First-principles data

crystal, symmetry, theory, cell volume per atom [Å³ per atom], observed
Ag₂GeS₃, "Cmc2₁, no. 36", DFT-PBEsol, 21.6, volume 22.06 Å³/atom (diffraction)
FeTaO₄ (iron(III) tantalate), "C2/m, no. 12", DFT-PBEsol, 12.8, -
wurtzite gallium phosphide, "P6₃mc, no. 186", DFT-PBE, 20.8, GaP (F-43m): volume 20.24 Å³/atom (diffraction)
aluminum indium gallium telluride AlIn₂GaTe₄, "I222, no. 23", DFT-PBEsol, 28.1, -
HfTi₂CN₂, "Imm2, no. 44", DFT (r2SCAN), 10.5, -
iron cobalt boride FeCoB₂, "I-4m2, no. 119", DFT-PBEsol, 7.7, -
1T-tantalum disulfide, -, DFT (LDA), 17.8, TaS2 (Fmm2): volume 35.06 Å³/atom (diffraction)
niobium hafnium vanadium oxide NbHf₂VO₈, "C222, no. 21", DFT-PBEsol, 12.9, -
Mg₂GeSiN₄, "Pc, no. 7", DFT-PBE, 11.4, -
ZnMgSi₂P₄, "P2₁, no. 4", DFT-PBE, 20.3, -
cobalt nickel silicide Co₂NiSi₆, "P-3m1, no. 164", DFT-PBE, 12.9, -
Si₂GeO₆, "C222, no. 21", DFT-PBE, 14.9, -
Fe₂SSe, "P4mm, no. 99", rev-vdW-DF2, 17.0, -
chalcopyrite zinc silicon arsenide, -, DFT-PBEsol, 21.4, -
TiSnS4, P2/m, PBE+D3(BJ), 20.4, -
Li4SnO4, P-1, MACE-MPA-0 (machine-learned potential), 11.5, -
vanadium niobium oxide V₃NbO₁₀, "Amm2, no. 38", WC, 14.6, -
spinel Sc₂FeS₄, -, MACE-MPA-0 (machine-learned potential), 20.8, volume 20.68 Å³/atom (diffraction)
L10 FeNi, "P4/mmm, no. 123", DFT-PBEsol, 10.8, volume 11.49 Å³/atom (diffraction)
TiC₂O₆, "C222, no. 21", DFT-PBE, 11.6, -
titanium molybdenum nitride TiMoN₂, "P-3m1, no. 164", DFT-PBE, 9.9, -
La-In compound LaIn₃, "Pm-3m, no. 221", DFT-PBEsol, 26.0, -
yttrium scandium nitride YSc₄N₅, "C2/m, no. 12", DFT-PBE, 12.1, -
TaNb3C4, R-3m, PET-OMat-S (machine-learned potential), 11.4, -